Ge3SiO8 (P2) / DFT-PBE (remark: without LO-TO splitting) / highest Γ-point phonon frequency: 786 cm-1
pyrite-type PtAs$_2$ / DFT-r2SCAN / Voigt–Reuss–Hill shear modulus: 97.98 GPa / isotropic Young's modulus in the Voigt–Reuss–Hill (VRH) scheme: 242.4 GPa / C$_{11}$: 332.9 GPa / C$_{12}$: 63.82 GPa / C$_{44}$: 79.08 GPa
cubic Ac$_2$ZnSn (Fm$\bar{3}$m), biaxially strained by -0.5% in the (001) plane / MACE-MPA-0 (machine-learned potential) (remark: without LO-TO splitting) / highest Γ-point phonon frequency: 103 cm-1
BiSbS3 (Pmc21) / DFT-PBE / calculated density: 5.349 g/cm^3 / average nearest-neighbor distance: 2.591 Å / a: 3.948 Å / lattice parameter b: 11.17 Å / lattice constant c: 12.02 Å / first-shell ⟨d⟩ at the S site: 2.785 Å
ordered Cd$_{0.5}$Mg$_{0.5}$Cl$_2$, two-dimensional crystal / DFT-PBE / ionization potential: 7.96 eV
cubic Sr$_2$RuFeO$_6$ (Fm$\bar{3}$m) / DFT-PBEsol (remark: doubtful) / Voigt–Reuss–Hill shear modulus: 78.68 GPa / isotropic Young's modulus in the Voigt–Reuss–Hill (VRH) scheme: 195.1 GPa / C$_{11}$: 214.3 GPa / C$_{12}$: 80.16 GPa / C$_{44}$: 87.53 GPa / VRH Poisson's ratio: 0.240
hexagonal GaAlNAs (P$\bar{6}$m2) / SevenNet-0 (machine-learned potential) (remark: doubtful: it relaxed to a cell whose proportions differ from the given one's by over 8%) / V/N: 17.5 Å³/atom
monoclinic MgHgZn$_3$Se$_5$ (Cm), constrained to the MgHgZn$_3$S$_5$ lattice / DFT-PBE / average nearest-neighbor distance: 2.396 Å / mean Se-site bond distance (CN = 4): 2.431 Å
HgTe (F-43m) / DFT-PBEsol / V/N: 34.6 Å³/atom [measured: volume 34.01 Å³/atom (diffraction)]
orthorhombic Y$_2$O$_3$ (Pbcn), constrained to the In$_2$O$_3$ lattice / DFT-PBE / average nearest-neighbor distance: 2.174 Å / mean Y-site bond distance (CN = 6): 2.229 Å
rhombohedral CuSbC$_2$O$_6$ (R$\bar{3}$) / DFT-PBEsol / V/N: 11.1 Å³/atom
L12 LuAl3 (Pm-3m), on the lattice of LuGa3 / PET-OMAD-S (machine-learned potential) / Voigt–Reuss–Hill shear modulus: 56.79 GPa / isotropic Young's modulus in the Voigt–Reuss–Hill (VRH) scheme: 136.1 GPa / C$_{11}$: 137.1 GPa / C$_{12}$: 44.26 GPa / C$_{44}$: 64.97 GPa / VRH Poisson's ratio: 0.198
tetragonal KAg$_2$PS$_4$ (I$\bar{4}$2m), at 6 GPa / DFT-PBEsol / V/N: 19.4 Å³/atom [measured: KAg2PS4 (I-42m) at ambient pressure: volume 22.56 Å³/atom (diffraction)]
monoclinic YAl$_4$N$_5$ (C2/m) / DFT-PBEsol / electron effective mass: 0.49 m₀
orthorhombic CoPtCu$_2$ (Pmmm) / EAM (force field) / lowest Γ-point phonon frequency excluding acoustic modes (imaginary reported as negative): 81.02 cm-1
monoclinic TaVO$_5$ (Pm) / DFT-PBEsol / E$_f$: -2.54 eV per atom
SnSi5C6 (P31m) / RPBE / V/N: 11.6 Å³/atom
orthorhombic Ag$_2$S (Cmcm), ε$_{biax}$ = -2.4% in the (001) plane, all other strains zero / DFT-PBEsol / average nearest-neighbor distance: 2.411 Å / smallest first-neighbour distance of sulfur: 2.409 Å / maximum distance from S to its first-shell neighbors: 2.567 Å
hexagonal WPb$_2$ (P6$_4$22), constrained to the WSn$_2$ lattice / DFT-r2SCAN / Voigt–Reuss–Hill shear modulus: 72.15 GPa / isotropic Young's modulus in the Voigt–Reuss–Hill (VRH) scheme: 192.7 GPa / C$_{11}$: 301.2 GPa / C$_{12}$: 132.2 GPa / C$_{13}$: 140.9 GPa / C$_{33}$: 329.7 GPa
tetragonal ordered Sn$_{0.125}$Si$_{0.375}$Ge$_{0.5}$ (P$\bar{4}$m2), under uniaxial strain of -1.6% in the [001] direction / GFN1-xTB (tight binding) (remark: doubtful: the gap is so narrow that the bands may be inverted) / hole conductivity effective mass (directional harmonic mean): 0.131 m₀
MoSe$_2$, two-dimensional crystal, strained +1% along both in-plane axes / DFT-r2SCAN / computed electronic band gap: 1.43 eV
rhombohedral Ni$_2$CuSn (R3m), biaxially strained by -2% in the (0001) plane / SevenNet-0 (machine-learned potential) / energy difference ΔE with respect to the unstrained lattice: 5.592 meV atom⁻¹ / mean in-plane stress σ$_∥$ (positive = tensile): -3.413 GPa
rhombohedral ordered In$_{0.5}$Ga$_{0.5}$Se (R3m) / PET-OMAD-S+D3(BJ) (machine-learned potential) (remark: without LO-TO splitting) / highest Γ-point phonon frequency: 266 cm-1
19H-SiC (P3m1), biaxially strained by +1.5% in the (11$\bar{2}$0) plane / DFT-r2SCAN / hole conductivity effective mass (directional harmonic mean): 0.697 m₀ / energy difference ΔE with respect to the unstrained lattice: 8.102 meV atom⁻¹ / mean in-plane stress σ$_∥$ (positive = tensile): 8.300 GPa [measured: unstrained SiC (4H, P63mc): hole mass 1 m_e (300 K)]
FeCoPd (P3m1), +2% uniaxial strain along [0001], other dimensions held / DFT-PBEsol / N(E) within ~0.2 eV of E$_F$: 1.233 states/eV per atom / Fermi-surface average of v$_F$: 2.394 10⁵ m/s / spin polarisation near the Fermi level: -73.10 % / maximum spin magnetic moment on a single atom: 2.715 μB / energy difference ΔE with respect to the unstrained lattice: 4.882 meV atom⁻¹ / axial stress under uniaxial loading (tensile positive): 6.180 GPa
trigonal MgCd$_2$SeTe$_2$ (P3m1) / DFT-PBEsol (remark: doubtful) / relative permittivity ε$_r$ (electronic contribution, averaged over directions): 7.516 / mean long-wavelength refractive index: 2.741
CaZn2 (P6/mmm) / DFT-r2SCAN / E$_f$: -0.28 eV per atom [measured: CaZn2 (Imma): formation enthalpy -22.5 kcal/mol, or -0.325 eV/atom (298 K)]
CdI2-type PtSe$_2$ / PBE+D3(BJ) / Fermi-level density of states: 0.267 states/eV per atom
B1 ZnO, biaxially strained by +3% in the (001) plane / DFT-PBE (remark: doubtful) / computed electronic band gap: 0.48 eV [measured: unstrained ZnO (hexagonal): band gap 3.2 eV (300 K, direct)]
RbCuGaN2 (P-4m2), on the lattice of RbCuAlN2 / DFT-PBE / average nearest-neighbor distance: 2.219 Å / mean Ga-site bond distance (CN = 4): 2.035 Å
MnCoGeSi (P21), +2% biaxial strain in the (001) plane / DFT-PBEsol (remark: doubtful) / lattice parameter b: 4.600 Å / lattice constant c: 4.482 Å / average nearest-neighbor distance: 2.336 Å / smallest first-neighbour distance of manganese: 2.330 Å / maximum distance from Mn to its first-shell neighbors: 2.901 Å / ε$_{zz}$ (z normal to the (001) plane): -1.338 %
HfTiS$_2$Se$_2$, two-dimensional crystal, strained +1% along both in-plane axes / PET-OMat-S (machine-learned potential) / energy difference ΔE with respect to the unstrained lattice: 1.905 meV atom⁻¹ / mean in-plane 2D stress (positive = tensile): 0.802 N/m